## GeSe, sheet
DFT (PBEsol) results
harmonic mean of the directional hole effective masses: 1.794 m_e

## Al$_2$GeSiO$_7$ (space group Cm)
r2SCAN meta-GGA results
E$_{form}$: -2.77 eV atom⁻¹

## Co6Pd (space group C2/m), +2.4% biaxial strain in the (001) plane
DFT (PBEsol) results
density of states N(E) averaged over approximately E$_F$ ± 0.2 eV: 1.082 states/eV per atom
spin polarisation in the vicinity of the Fermi level: -73.78 %
maximum local spin moment: 1.728 Bohr magnetons
mean in-plane normal stress in the tension-positive convention: 6.984 GPa

## moissanite-6H (silicon carbide), P63mc before relaxation
r2SCAN meta-GGA results
mass density: 3.224 g/cm³
avg. NN distance r$_{NN}$: 1.885 Å
unit-cell parameter a: 3.078 Å
unit-cell edge length c: 15.10 Å
minimum nearest-neighbour distance for Si: 1.884 Å
experiment: density 3.2 g/cm³ (α (6H)), a = 3.08, c = 15.12 Å (6H, 298 K)

## MnCoPtNi (space group Pmmm)
DFT (PBEsol) results
mass density: 12.80 g/cm³
avg. NN distance r$_{NN}$: 2.547 Å
unit-cell parameter a: 3.586 Å
b-axis length: 3.616 Å
unit-cell edge length c: 3.678 Å
average distance from the Mn site to its 12 nearest neighbors: 2.565 Å

## ordered ZnSe$_{0.8}$Te$_{0.2}$ (space group Imm2)
PBEsol+D3(BJ) results
remark: doubtful: it includes the strain energy of another functional's geometry
E$_{form}$: -0.53 eV atom⁻¹

## Ba$_2$FeHg$_2$F$_{10}$ (space group C2/m)
PBE+U results
net magnetization: 0.27 Bohr magnetons per atom

## LaMn$_4$Zn$_8$ (space group I4/mmm)
PET-OMat-S (machine-learned potential) results
frequency of the lowest Γ-point optical mode (negative values denote imaginary frequencies): 91.50 cm⁻¹

## In2GaPAs2 (space group Immm), at 2 GPa
DFT (PBEsol) results
unit-cell parameter a: 3.825 Å
b-axis length: 5.476 Å
unit-cell edge length c: 11.53 Å
mass density: 6.600 g/cm³
avg. NN distance r$_{NN}$: 2.650 Å
shortest bond length from In to its first coordination sphere: 2.672 Å

## Ga$_2$AlAs$_3$ (space group I$\bar{4}$m2)
DFT (PBEsol) results
bulk modulus: 70 GPa

## CuAlTe2 (space group P3m1), -0.5% biaxial strain in the (0001) plane
DFT (PBEsol) results
calculated VBM–CBM gap: 0.00 eV
experiment: unstrained CuAlTe2 (I-42d): band gap 2.06 eV

## Zr$_3$Se$_4$Te$_2$, freestanding sheet
RPBE+SOC results
density of states N(E) averaged over approximately E$_F$ ± 0.2 eV: 0.201 states/eV per atom

## SnMgO$_2$ (space group Imma), (001) plane strained biaxially by +2%
rev-vdW-DF2 results
mean atomic volume: 17.2 A^3/atom

## IrRhPt$_6$ (space group P$\bar{6}$m2), (0001) plane strained biaxially by -3.6%
r2SCAN meta-GGA results
mean atomic volume: 14.5 A^3/atom

## Cd2ZnBr6 (space group P-3m1)
PET-OMAD-S+D3(BJ) (machine-learned potential) results
E$_{form}$: -1.05 eV atom⁻¹

## LiIr$_6$P$_4$ (space group P$\bar{6}$m2)
DFT (PBE) results
remark: without LO-TO splitting
maximum zone-center phonon frequency (no LO-TO splitting): 468 cm⁻¹

## W$_2$Mo (space group P$\bar{3}$m1), (0001) plane strained biaxially by -1.5%
DFT (PBEsol) results
frequency of the lowest Γ-point optical mode (negative values denote imaginary frequencies): 167.2 cm⁻¹

## HfSSe (space group P3m1)
r2SCAN+rVV10 results
frequency of the lowest Γ-point optical mode (negative values denote imaginary frequencies): 115.7 cm⁻¹

## ordered Mg$_{0.4}$Zn$_{0.6}$O (space group Imm2), +3.6% (010) biaxial strain, out-of-plane dimension fixed
DFT (PBEsol) results
strain energy per atom: 27.14 meV per atom
mean in-plane normal stress in the tension-positive convention: 9.706 GPa

## Cs2GeCl6 (space group Fm-3m)
DFT (PBEsol) results
unit-cell parameter a: 10.21 Å
mass density: 3.444 g/cm³
avg. NN distance r$_{NN}$: 2.601 Å
shortest bond length from Cs to its first coordination sphere: 3.616 Å
longest Cs–X distance (X = first-shell neighbor): 3.616 Å
experiment: a = 10.21 Å (I1_1), density 3.45 g/cm³ ((NH4)2PtCl6 type, single crystal)

## FeInAsS (space group P4/nmm)
DFT (PBE) results
E$_{form}$: 0.04 eV atom⁻¹

## In3GaSb4 (space group Amm2)
DFT (PBEsol) results
mean atomic volume: 33.1 A^3/atom

## Ga7P4Sb3 (space group Cm), +1.5% biaxial strain in the (001) plane
DFT (PBE) results
longest Sb–X distance (X = first-shell neighbor): 2.713 Å
(001) out-of-plane strain: -0.990 %

## Ga$_2$Al$_2$SnO$_8$ (space group C2/m), (100) plane strained biaxially by -1%
r2SCAN meta-GGA results
longest Ga–X distance (X = first-shell neighbor): 2.068 Å
(100) out-of-plane strain: 1.127 %